Simulation summary

With HLE17, we obtain for orthorhombic GeSi<sub>2</sub> in Imma, No. 74 (-2% biaxial strain parallel to (001)) a theoretical bandgap of 1.05 eV. With HSE, we obtain for orthorhombic Pt<sub>2</sub>AgZn in Pmm2, No. 25 a theoretical bandgap of 0.00 eV. Calculations on tetragonal CaLaS<sub>2</sub> in P4/mmm, No. 123 with HSEsol yield a theoretical bandgap of 0.00 eV. With LDA, we obtain for NaScAg2Cl6 in R3 (+0.75% biaxial strain in the (0001) plane) a theoretical bandgap of 2.45 eV. Calculations on tetragonal Hf<sub>3</sub>FeRh<sub>2</sub> in P4/mmm, No. 123 with HSE (remark: doubtful: the cell isn't fully relaxed) yield a theoretical bandgap of 0.00 eV. Calculations on M-YTaO4 in C2/c (+3% uniaxial strain along [100], other dimensions held) with r2SCAN+SOC yield a theoretical bandgap of 4.71 eV. As measured, unstrained YTaO4 (C2/c) has a band gap of 5.0 eV (transmittance). With HSE12, we obtain for tetragonal BaAu<sub>2</sub>Ga<sub>2</sub> in I4/mmm, No. 139 (+0.75% [001] uniaxial strain) a theoretical bandgap of 0.00 eV. Calculations on SrZrPd2 in P4/mmm (-1.5% biaxial strain in the (001) plane) with MN12-SX yield a theoretical bandgap of 0.00 eV. Calculations on rhombohedral AgNaSn<sub>2</sub>Br<sub>6</sub> in R3, No. 146 (at the lattice parameters of AgNaSn<sub>2</sub>Cl<sub>6</sub>) with HSE yield a theoretical bandgap of 2.82 eV. Calculations on orthorhombic scandium arsenate in Cmmm, No. 65 with LAK yield a theoretical bandgap of 1.61 eV. With HSE, we obtain for CdHg4Zn3Se8 in R3m a theoretical bandgap of 0.56 eV. With r²SCAN, we obtain for tetragonal BePbGe<sub>2</sub>P<sub>4</sub> in I-4, No. 82 (at the lattice parameters of BeCdGe<sub>2</sub>P<sub>4</sub>) a theoretical bandgap of 0.00 eV. Calculations on monoclinic CsKCd<sub>2</sub>SPo<sub>2</sub> in Cm, No. 8 (+1.2% biaxial strain parallel to (001)) with HSE yield a theoretical bandgap of 1.67 eV. Calculations on Zr2Ti2BiSb in I4mm with HSE yield a theoretical bandgap of 0.00 eV. Calculations on rhombohedral zinc silicon nitride in R3m, No. 160 (3 GPa) with CAM-B3LYP yield a theoretical bandgap of 5.47 eV. Calculations on KTlS3 in Cmc21 with DSH yield a theoretical bandgap of 2.31 eV. Calculations on Na2TaBiO6 in R3 (+1.6% biaxial strain in the (0001) plane) with GLLB-SC yield a theoretical bandgap of 2.82 eV. Calculations on tetragonal Cu<sub>2</sub>GaFeTe<sub>4</sub> in I-4, No. 82 with HSE yield a theoretical bandgap of 0.00 eV. Calculations on cubic Li<sub>2</sub>RuZnC<sub>6</sub>N<sub>6</sub> in Fm-3m, No. 225 with HSE yield a theoretical bandgap of 3.68 eV. Calculations on tetragonal cesium tellurate in I-42m, No. 121 with HSE12s yield a theoretical bandgap of 5.23 eV. With DSH, we obtain for orthorhombic InHI in Immm, No. 71 a theoretical bandgap of 2.18 eV. With GGA-PBEsol, we obtain for tetragonal Nb<sub>7</sub>Ir in I4/mmm, No. 139 a theoretical bandgap of 0.00 eV. With optPBE-vdW, we obtain for monoclinic SnF<sub>2</sub>Cl<sub>2</sub> in P2/c, No. 13 (4.5 GPa) a theoretical bandgap of 1.97 eV. Calculations on GeSi7 in Pmm2 with HSE yield a theoretical bandgap of 1.12 eV. Calculations on tetragonal TaZnGa<sub>2</sub> in P4/mmm, No. 123 with GGA-PBEsol yield a theoretical bandgap of 0.00 eV. With HSE12s, we obtain for trigonal Pt<sub>7</sub>Ni<sub>2</sub> in P-31m, No. 162 (+1.6% biaxial strain parallel to (11-20)) a theoretical bandgap of 0.00 eV. Calculations on monoclinic Cd<sub>3</sub>Zn<sub>3</sub>S<sub>2</sub>Te<sub>4</sub> in Cm, No. 8 with r²SCAN yield a theoretical bandgap of 0.59 eV. Calculations on monoclinic Ga<sub>2</sub>AlP<sub>2</sub>Sb in Cm, No. 8 (at the lattice parameters of Ga<sub>2</sub>AlP<sub>2</sub>As) with TASK yield a theoretical bandgap of 1.38 eV. Calculations on orthorhombic GaAl<sub>2</sub>B<sub>2</sub>N<sub>5</sub> in Imm2, No. 44 with TASK yield a theoretical bandgap of 3.93 eV. Calculations on ZnHgSe2 in P3m1 with MN12-SX yield a theoretical bandgap of 0.58 eV. With HSE, we obtain for tetragonal Hf<sub>4</sub>PdGa in I422, No. 97 a theoretical bandgap of 0.00 eV. Calculations on CaBi2S2O2 in Cm with HSE yield a theoretical bandgap of 1.69 eV.